β-ZnNi [Pm3̄m]
functional: PBE
density: 8.498 g/cm³
mean distance to the nearest neighbour: 2.507 Å
lattice constant a: 2.894 Å
mean distance from the Ni site to its 8 nearest neighbours: 2.507 Å
observed: a = 2.914 Å (β, CsCl (B2) type, high-temperature phase, near-equiatomic, not retained by quenching, X-ray diffraction)

SnGeO4 [Cmmm], +2.4% uniaxial strain along [010]
functional: PBEsol
energy relative to the unstrained cell: 7.003 meV/atom
uniaxial stress, positive in tension: 8.703 GPa

cubic Mn₃V₃C [Fd3̄m]
functional: PBE
net moment: 0.3 μB per atom

hcp Pd [P63/mmc]
functional: LDA
volume: 14 Å³ per atom
observed: Pd (Fm-3m): volume = 14.71 Å³/atom (diffraction)

TiBiFe2O6 [R3]
functional: PBEsol
remark: not the ground state
volume: 11 Å³ per atom

orthorhombic Pd₃Ti₂ [Cmcm], +3.6% [010]/[001] shear strain
functional: PBE
density of states within about 0.2 eV of the Fermi level: 0.821 states/eV per atom

trigonal AlGa₃In₂Sb₆ [P3m1]
functional: r²SCAN
shear modulus (Hill average): 28.00 GPa
Young's modulus (Hill average): 70.52 GPa
elastic constant C11: 88.83 GPa
elastic constant C12: 32.73 GPa
elastic constant C13: 22.42 GPa
elastic constant C33: 106.8 GPa

orthorhombic TiZr₂HfS₈ [Pmm2]
functional: PBE
net moment: 0.0 μB per atom

CaF2 [Fm-3m], -2.4% biaxial strain in the (001) plane
functional: mBJ
calculated smallest direct gap: 10.39 eV
observed: unstrained CaF2 (Fm-3m): smallest direct gap = 12.1 eV (far-UV reflectance)

eitelite MgNa₂C₂O₆
functional: r²SCAN
static permittivity: 7

hexagonal Nb₃Al₃As₈ [P6̄]
functional: PBEsol
density: 4.935 g/cm³
mean distance to the nearest neighbour: 2.460 Å
lattice constant a: 9.867 Å
lattice constant c: 3.827 Å
mean distance from the Nb site to its 5 nearest neighbours: 2.572 Å

orthorhombic ReTaSi [Ima2], ε_biax = +1% in the (100) plane
functional: r²SCAN
density of states within about 0.4 eV of the Fermi level: 0.424 states/eV per atom
energy relative to the unstrained cell: 3.477 meV/atom
mean in-plane stress, positive in tension: 3.502 GPa